Calculated properties

YScCu2 (No. 123) was studied in DFT (PBE), where its calculated density equals 5.632 g/cm^3, its avg. NN distance r_NN equals 2.923 Å, its mean interatomic distance between yttrium and its 8 nearest neighbouring atoms equals 2.923 Å and its mean interatomic distance between scandium and its 8 nearest neighbouring atoms equals 2.923 Å.
CsRbPtI6 (No. 216) was studied in r2SCAN meta-GGA, where its calculated density equals 5.167 g/cm^3, its avg. NN distance r_NN equals 3.000 Å, its unit-cell parameter a equals 11.47 Å, its mean interatomic distance between rubidium and its 12 nearest neighbouring atoms equals 4.060 Å and its mean interatomic distance between cesium and its 12 nearest neighbouring atoms equals 4.060 Å.
Within DFT (PBEsol), TaVZr2C2N2 (No. 6) is found to have a calculated density of 8.662 g/cm^3, an avg. NN distance r_NN of 2.194 Å, a mean interatomic distance between tantalum and its 6 nearest neighbouring atoms of 2.198 Å and a mean interatomic distance between vanadium and its 6 nearest neighbouring atoms of 2.164 Å.
CuAg3In4S8 (Pm) was studied in DFT (PBEsol), where its calculated density equals 4.958 g/cm^3, its avg. NN distance r_NN equals 2.395 Å, its unit-cell parameter a equals 6.948 Å, its length of lattice vector b equals 8.055 Å, its cell length c equals 7.019 Å and its angle β between the conventional lattice vectors a and c equals 109.9 deg.
MgZn2 (No. 63) was studied in DFT (PBEsol), where its calculated density equals 5.262 g/cm^3, its avg. NN distance r_NN equals 2.659 Å, its unit-cell parameter a equals 9.440 Å, its length of lattice vector b equals 4.791 Å, its cell length c equals 4.328 Å and its mean interatomic distance between zinc and its 12 nearest neighbouring atoms equals 2.838 Å. As measured, MgZn2 (η', distorted Ni2In (B8_2) type, P21/m) has a density of 4.34 g/cm³ (density from lattice constants, precipitate in Al-Zn-Mg alloy, electron diffraction).
ordered HgIn1.5Ga0.5Se4 (No. 5) was studied in r2SCAN meta-GGA, where its calculated density equals 5.963 g/cm^3, its avg. NN distance r_NN equals 2.552 Å, its unit-cell parameter a equals 8.431 Å, its length of lattice vector b equals 11.34 Å, its cell length c equals 8.434 Å and its angle β between the conventional lattice vectors a and c equals 90.01 deg.
Within DFT (PBEsol), Zn4SeS3 (Cm) is found to have a calculated density of 4.528 g/cm^3, an avg. NN distance r_NN of 2.335 Å, a unit-cell parameter a of 14.23 Å, a length of lattice vector b of 3.834 Å, a cell length c of 6.638 Å and an angle β between the conventional lattice vectors a and c of 117.8 deg.
Ge2Sn4S3Se3 (No. 10) was studied in DFT (PBEsol), where its calculated density equals 5.658 g/cm^3, its avg. NN distance r_NN equals 2.832 Å, its unit-cell parameter a equals 6.994 Å, its length of lattice vector b equals 4.035 Å, its cell length c equals 9.912 Å and its angle β between the conventional lattice vectors a and c equals 90.07 deg.
Within DFT (PBEsol), Ru3TiAl2 (No. 164) is found to have a calculated density of 8.308 g/cm^3, an avg. NN distance r_NN of 2.576 Å, a unit-cell parameter a of 4.257 Å, a cell length c of 5.158 Å, a mean interatomic distance between aluminum and its 8 nearest neighbouring atoms of 2.593 Å and a mean interatomic distance between titanium and its 8 nearest neighbouring atoms of 2.608 Å.
ordered InGa0.5Al0.5AsN (No. 6) was studied in DFT (PBE), where its calculated density equals 5.439 g/cm^3, its avg. NN distance r_NN equals 2.157 Å, its unit-cell parameter a equals 6.189 Å, its length of lattice vector b equals 3.790 Å, its cell length c equals 6.565 Å and its angle β between the conventional lattice vectors a and c equals 91.22 deg.
Within DFT (PBEsol), Li2H2SO5 (No. 4) is found to have a calculated density of 2.062 g/cm^3, an avg. NN distance r_NN of 1.430 Å, a unit-cell parameter a of 5.490 Å, a length of lattice vector b of 4.793 Å, a cell length c of 8.179 Å and an angle β between the conventional lattice vectors a and c of 106.7 deg. In experiments on Li2H2SO5 (P21), the density is 2.06 g/cm³ (monoclinic, single crystal, 298 K) and a = 5.448, b = 4.834, c = 8.141 Å (single crystal, 90 K, single-crystal X-ray diffraction, on the paper's own axes).
Al4Sb3Bi (No. 25) was studied in DFT (PBEsol), where its calculated density equals 4.726 g/cm^3, its avg. NN distance r_NN equals 2.680 Å, its unit-cell parameter a equals 4.397 Å, its length of lattice vector b equals 8.795 Å, its cell length c equals 6.198 Å and its mean interatomic distance between aluminum and its 4 nearest neighbouring atoms equals 2.690 Å.
Within PBE+D3(BJ), ordered SnTe0.25S0.25Se1.5 (No. 8) is found to have a calculated density of 5.936 g/cm^3, an avg. NN distance r_NN of 2.721 Å, a unit-cell parameter a of 25.00 Å, a length of lattice vector b of 3.856 Å, a cell length c of 6.674 Å and an angle β between the conventional lattice vectors a and c of 105.4 deg.
Within DFT (PBEsol), Cu3AgBr4 (No. 215) is found to have a calculated density of 5.484 g/cm^3, an avg. NN distance r_NN of 2.455 Å, a unit-cell parameter a of 5.720 Å, a mean interatomic distance between silver and its 4 nearest neighbouring atoms of 2.630 Å and a mean interatomic distance between copper and its 4 nearest neighbouring atoms of 2.430 Å.
Within DFT (PBE), B1 zinc oxide is found to have a calculated density of 6.619 g/cm^3 and a mean interatomic distance between zinc and its 6 nearest neighbouring atoms of 2.169 Å. Experimentally, ZnO (Fm-3m) has a density of 6.91 g/cm³ (rock salt).
Within DFT (PBEsol), NiPd3GeSi3 (No. 6) is found to have a calculated density of 7.814 g/cm^3, an avg. NN distance r_NN of 2.384 Å, a unit-cell parameter a of 5.506 Å, a length of lattice vector b of 3.436 Å, a cell length c of 6.009 Å and an angle β between the conventional lattice vectors a and c of 90.25 deg.
Ti2TaGe3 (No. 13) was studied in DFT (PBEsol), where its calculated density equals 8.425 g/cm^3, its avg. NN distance r_NN equals 2.637 Å, its unit-cell parameter a equals 5.132 Å, its length of lattice vector b equals 8.468 Å, its cell length c equals 5.097 Å and its angle β between the conventional lattice vectors a and c equals 118.4 deg.
Within DFT (PBE), InGaScAlO6 (No. 8) is found to have a calculated density of 4.832 g/cm^3, an avg. NN distance r_NN of 1.923 Å, a unit-cell parameter a of 12.84 Å, a length of lattice vector b of 3.213 Å, a cell length c of 6.064 Å and an angle β between the conventional lattice vectors a and c of 104.4 deg.
GaAlSbAs (I212121) was studied in DFT (PBE), where its calculated density equals 4.560 g/cm^3, its avg. NN distance r_NN equals 2.546 Å, its unit-cell parameter a equals 5.985 Å, its length of lattice vector b equals 5.990 Å, its cell length c equals 11.92 Å and its mean interatomic distance between antimony and its 4 nearest neighbouring atoms equals 2.678 Å.
Mg3ZnS3O (No. 38) was studied in DFT (PBEsol), where its calculated density equals 3.198 g/cm^3, its avg. NN distance r_NN equals 2.147 Å, its unit-cell parameter a equals 3.634 Å, its length of lattice vector b equals 9.047 Å, its cell length c equals 7.912 Å and its mean interatomic distance between oxygen and its 6 nearest neighbouring atoms equals 2.459 Å.
Within DFT (PBEsol), WTiNb2O8 (No. 6) is found to have a calculated density of 6.745 g/cm^3, an avg. NN distance r_NN of 1.980 Å, a unit-cell parameter a of 4.836 Å, a length of lattice vector b of 2.866 Å, a cell length c of 9.690 Å and an angle β between the conventional lattice vectors a and c of 90.93 deg.
Ga4AlP4N (No. 8) was studied in DFT (PBE), where its calculated density equals 3.928 g/cm^3, its avg. NN distance r_NN equals 2.224 Å, its unit-cell parameter a equals 19.62 Å, its length of lattice vector b equals 3.765 Å, its cell length c equals 5.271 Å and its angle β between the conventional lattice vectors a and c equals 105.6 deg.
Within DFT-LDA, cesium bifluoride (No. 140) is found to have a calculated density of 4.333 g/cm^3, an avg. NN distance r_NN of 1.600 Å, a unit-cell parameter a of 5.922 Å, a cell length c of 7.514 Å and a mean interatomic distance between cesium and its 8 nearest neighbouring atoms of 2.969 Å. In the lab, it shows a density of 3.86 g/cm³ (tetragonal, 298 K) and a = 6.14, c = 7.84 Å (α, 313 K).
InAlS3 (No. 9) was studied in r2SCAN meta-GGA, where its calculated density equals 3.218 g/cm^3, its avg. NN distance r_NN equals 2.268 Å, its unit-cell parameter a equals 11.74 Å, its length of lattice vector b equals 6.775 Å, its cell length c equals 7.246 Å and its angle β between the conventional lattice vectors a and c equals 121.5 deg.